DFT results

| Crystal | Space group | System | Method | Remark | Result | lab value |
|---|---|---|---|---|---|---|
| CaBr₄ | P1̄, No. 2 | - | DFT-r2SCAN | - | B0 16 GPa | - |
| Ca₂LaSi₄ | Immm, No. 71 | - | DFT-r2SCAN | - | B0 69 GPa | - |
| MnVO₄ | Imma, No. 74 | - | r2SCAN+DMFT at 600 K with no U on the anions | - | threshold energy hν for an absorption coefficient of 5 per μm (insulator, DMFT) 1.3 eV; solar-weighted absorptance of a 200 nm layer from dynamical mean-field theory 70.5 %; optical absorption coefficient α at λ = 633 nm (DMFT) 11.3 per μm; reflectivity at 633 nm (DMFT) 23 % | - |
| SiAsS | P1̄, No. 2 | - | Boltzmann equation in r2SCAN+rVV10 | - | off-diagonal share of the lattice thermal conductivity at 300 K from r2SCAN Boltzmann transport 0.62 %; lattice thermal conductivity anisotropy ratio κ_max/κ_min at 300 K (BTE, r2SCAN) 13.76; minimum over directions of the lattice thermal conductivity κl at 300 K from r2SCAN Boltzmann transport 1.43 W/mK; r2SCAN BTE mode-averaged phonon linewidth normalized by frequency at 300 K 0.88 %; r2SCAN BTE lattice thermal conductivity at 300 K, averaged over x, y and z 9.46 W/mK | - |
| TaV₂W₂Si₁₀ | P6₂22, No. 180 | - | DFT-r2SCAN | - | total magnetic moment per atom 0.00 Bohr magnetons per atom | - |
| phoenicochroite (Pb₂CrO₅) | - | - | r2SCAN0 | - | total magnetic moment per atom 0.00 Bohr magnetons per atom | - |
| double perovskite Sr₂CaUO₆ | - | - | DD-r2SCANH with spin-orbit coupling | - | calculated Eg 4.95 eV | - |
| Y₃CBi | Cmmm, No. 65 | - | rev-vdW-DF2 | - | mass density 6.77 g/cc; energy above the lowest-energy combination of other phases -14 meV/atom; DOS at EF 0.52 per eV per atom | - |
| CsZn₄As₃ | P4/mmm, No. 123 | - | r2SCAN+rVV10 | - | E_f -0.40 eV atom⁻¹ | - |
| CuAlSeS | I212121 | temperature: 300 | Boltzmann equation in PET-MAD, on a structure that the potential relaxed and DFT didn't | - | average phonon thermal conductivity at 300 K from Boltzmann transport with an ML potential 4.52 W/mK; highest principal lattice thermal conductivity at 300 K from the Peierls–Boltzmann equation with a machine-learned force field 4.57 W/mK; Boltzmann-transport lattice thermal conductivity κl along the poorest-conducting direction at 300 K from a machine-learned force field 4.50 W/mK; κL anisotropy (max/min) at 300 K from the phonon BTE with an ML potential 1.02; direction-averaged LTC in the isotopically pure limit at 300 K (MLP-based phonon BTE) 4.56 W/mK; MLIP-predicted mean relative line width of the phonon modes at 300 K from the Peierls-Boltzmann equation 2.87 % | - |
| ferroelectric LiTaO₃ | R3c, No. 161 | temperature: 300 | DFT-PBEsol | - | lattice thermal conductivity κl parallel to c at T = 300 K from Boltzmann transport calculations with the PBEsol functional 7.11 W/mK | thermal conductivity 4.4 W/(m K) (trigonal) |
| ZnIn₂SnP₄ | I4̄2m, No. 121 | (101) surface | DFT-r2SCAN | - | γ_surf 0.84 J/m² | - |
| Ag₄SiO₄ | P4₂/n, No. 86 | - | Boltzmann equation in the hybrid HSE06 | - | κC/(κP + κC) at 300 K (phonon BTE, HSE06) 19.11 %; anisotropy factor κ_lat(max)/κ_lat(min) at T = 300 K from the BTE with the HSE06 hybrid functional 1.28; lattice thermal conductivity along the least conductive direction at 300 K (BTE, HSE06) 1.07 W/mK; mean frequency-normalised phonon linewidth at 300 K from HSE06 Boltzmann transport 4.26 %; average lattice thermal conductivity at 300 K (HSE06) 1.27 W/mK | - |
| CaSc₂O₄ | Pnma, No. 62 | - | Boltzmann equation in r2SCAN | - | off-diagonal share of the lattice thermal conductivity at 300 K from r2SCAN Boltzmann transport 9.73 %; lattice thermal conductivity anisotropy ratio κ_max/κ_min at 300 K (BTE, r2SCAN) 2.41; minimum over directions of the lattice thermal conductivity κl at 300 K from r2SCAN Boltzmann transport 4.74 W/mK; r2SCAN BTE mode-averaged phonon linewidth normalized by frequency at 300 K 1.83 %; r2SCAN BTE lattice thermal conductivity at 300 K, averaged over x, y and z 7.01 W/mK | - |
| Sc5As2 | C2/c | - | DFT-r2SCAN | - | cell volume per atom 21.4 Å^3/atom | - |
| Au₂HfIn | Fm3̄m, No. 225 | - | DFT-r2SCAN | - | cell volume per atom 19.1 Å^3/atom | volume 17.28 Å³/atom (diffraction) |
| Dy₂Sn₂O₇ | Fd3̄m, No. 227 | - | r2SCAN0 | 4f moments left out | total magnetic moment per atom 0.00 Bohr magnetons per atom | - |
| SbP₂O₇ | P2₁/c, No. 14 | - | DFT-r2SCAN | - | B0 49 GPa | - |
| Cu3TaTeSe2S | Cm | - | ensemble Monte Carlo (on r2SCAN's valleys corrected by HSE06) | - | drift velocity of electrons in an electric field of 100 kV/cm 0.30 10⁷ cm/s | - |
| ThCo₃ | R3̄m, No. 166 | - | DFT-r2SCAN | the magnetic order is undecided | total magnetic moment per atom 0.00 Bohr magnetons per atom | - |
| CdGeN₂ | Pna2₁, No. 33 | - | r2SCAN's bands fitted to HSE06's (with spin-orbit coupling) | - | Eg of the adopted band structure in HSE06 with spin-orbit interaction 2.31 eV | - |
| Ta₃VRu₂ | Cmmm, No. 65 | - | the bands' velocities (r2SCAN, with PBEsol's spin-orbit correction) | - | unscreened plasma frequency ωp from the r²SCAN functional 2.72 eV | - |
| SrIrIn₂ | Cmcm, No. 63 | (041) surface | DFT-r2SCAN | - | workfunction 3.34 eV | - |
| Mg2Si | Fm-3m | - | r2SCAN, quasi-harmonic to first order | - | r2SCAN-calculated average linear thermal expansivity at T = 300 K 13.8 10⁻⁶/K; r²SCAN mean coefficient of linear thermal expansion (CLTE) between 300 and 1000 K 14.9 10⁻⁶/K; average Grüneisen parameter at 300 K (r2SCAN) 1.34; (∂P/∂T)_V at 300 K (r2SCAN) 2.34 MPa/K | linear thermal expansion coefficient 14.8 10⁻⁶/K (CaF2 type), Grüneisen parameter 1.17 (polycrystal, 295 K, macroscopic value from thermal expansion and calorimetry) |
| Al4B6O15 | R3 | - | BSE on r2SCAN | - | oxygen K-edge XANES linear dichroic signal 1.37 Mb; BSE core-exciton binding energy of the first O K-edge peak 2.8 eV | - |
| IrAl₃ | P6₃/mmc, No. 194 | - | G0W0@r2SCAN | - | G0W0 electron lifetime at 2 eV 7.1 fs; G0W0 electron inelastic scattering length at 2 eV 4.7 nm; G0W0 electron inelastic scattering length at 5 eV 2.1 nm; G0W0 hole lifetime at 2 eV 12.4 fs; hole IMFP at 2 eV (G0W0) 7.0 nm | - |
| CsHoZnTe₃ | Cmcm, No. 63 | - | DFT-r2SCAN | - | B0 21 GPa | - |
| Y₅SnTe₄ | I4/m, No. 87 | - | phonons alone in r2SCAN, at 300 K | - | electron λ_mfp (300 K, r2SCAN) 5.9 nm | - |
| PtTl₂ | I4/mcm, No. 140 | - | DFT-r2SCAN | - | E_f -0.10 eV atom⁻¹ | - |
| MgGa₅ | P6̄2m, No. 189 | - | DFT-r2SCAN | - | mass density 5.67 g/cc; energy above the lowest-energy combination of other phases 148 meV/atom; atomization energy per atom 2.58 eV atom⁻¹; DOS at EF 0.37 per eV per atom | - |
| Cu₂MgSiSe₄ | I4̄2m, No. 121 | - | DFT-HSE06 | - | calculated Eg 2.02 eV | - |
| CrFeCo₄Al₂ | R3̄m, No. 166 | - | r2SCAN, with a core hole | - | average Co 2p3/2 binding energy (core-hole method) 778.09 eV; range of Co 2p3/2 core-level binding energies across sites 0.02 eV | - |